Computed values

Mn2(CO3)(SeO3) in Pc; r2SCAN+U; maximum local moment m_max 4.29 μ_B; magnetization 0.00 T; magnetic energy difference ΔE = E_other − EFM (lowest-energy other order) -13 meV per magnetic atom
W2Ni3As in P63/mmc, No. 194; DFT (r2SCAN); K0 276 GPa
ThNTe2 in Cmcm, No. 63; optB86b-vdW; formation enthalpy -1.12 eV atom⁻¹
Th9B2C4 in P2/m, No. 10; DFT (r2SCAN); ρ 10.70 g/cc; E_compound − E_competing phases 15 meV atom⁻¹; atomization energy per atom 6.76 eV atom⁻¹; density of states at the Fermi level 0.66 per eV per atom
LaGd3Mg2Ni3 in Amm2, No. 38; DFT (r2SCAN); formation enthalpy -0.23 eV atom⁻¹
Cs2Co2O5 in P63, No. 173; r2SCAN+U; V/N 21.8 Å³ per atom
PaMo6S8 in R-3, No. 148; DFT (r2SCAN); formation enthalpy -1.02 eV atom⁻¹
InZrTe2 in R-3m, No. 166; r2SCAN+rVV10; V/N 29.0 Å³ per atom
epsilon-lutetium sulfide; DFT (r2SCAN); ρ 6.26 g/cc; E_compound − E_competing phases 16 meV atom⁻¹; atomization energy per atom 5.81 eV atom⁻¹ [measured: density = 6.26 g/cm³ (corundum)]
mercurous sulfate in P2/c, No. 13; DFT-PBE; ρ 6.37 g/cc; E_compound − E_competing phases -94 meV atom⁻¹; atomization energy per atom 3.21 eV atom⁻¹
Gd7O3N5 in Cm, No. 8; DFT-PBE; maximum local moment m_max 6.83 μ_B; magnetization 0.34 T; magnetic energy difference ΔE = E_other − EFM (lowest-energy other order) -4 meV per magnetic atom
Ti2Ir2Al in I4/mmm, No. 139; DFT (r2SCAN); V/N 14.5 Å³ per atom
LiCaIr4B4 in F222; DFT (r2SCAN); magnetization M 0.00 μB per atom
trisodium phosphate in P-421c, No. 114; DFT (r2SCAN); V/N 12.0 Å³ per atom
Mn2Ir4P in I4/mmm; DFT (r2SCAN); V/N 14.0 Å³ per atom
rock-salt calcium telluride in Fm-3m, No. 225; DFT (r2SCAN); formation enthalpy -1.93 eV atom⁻¹ [measured: formation enthalpy = -263.6 kJ/mol (B1, 298.15 K)]
magnesium metasilicate in Pnma, No. 62; DFT-PBE; ρ 3.97 g/cc; atomization energy per atom 5.67 eV atom⁻¹ [measured: density = 4.108 g/cm³ (orthorhombic perovskite, single crystal, 298 K)]
Co2AlB2 in Cmmm, No. 65; DFT-PBE; magnetization M 0.08 μB per atom
NaY2FeO6 in P21/c, No. 14; DFT-PBE; maximum local moment m_max 2.21 μ_B; magnetization 0.00 T; magnetic energy difference ΔE = E_other − EFM (lowest-energy other order) -5 meV per magnetic atom
magnesium fluoride in P-4m2, No. 115; DFT-PBE; formation enthalpy -3.37 eV atom⁻¹ [measured: MgF2 (P42/mnm): formation enthalpy = -1120 kJ/mol (298 K, thermochemical tables)]
IrTeI in P3m1, No. 156; r2SCAN+rVV10; ρ 8.86 g/cc; E_compound − E_competing phases 58 meV atom⁻¹; atomization energy per atom 4.05 eV atom⁻¹
KCrSe in P4/nmm; DFT (r2SCAN); formation enthalpy -0.75 eV atom⁻¹
Fe3TiO6 in P1, No. 1; r2SCAN+U; formation enthalpy -2.14 eV atom⁻¹
Re2BeSi3 in I4/mmm, No. 139; DFT (r2SCAN); K0 251 GPa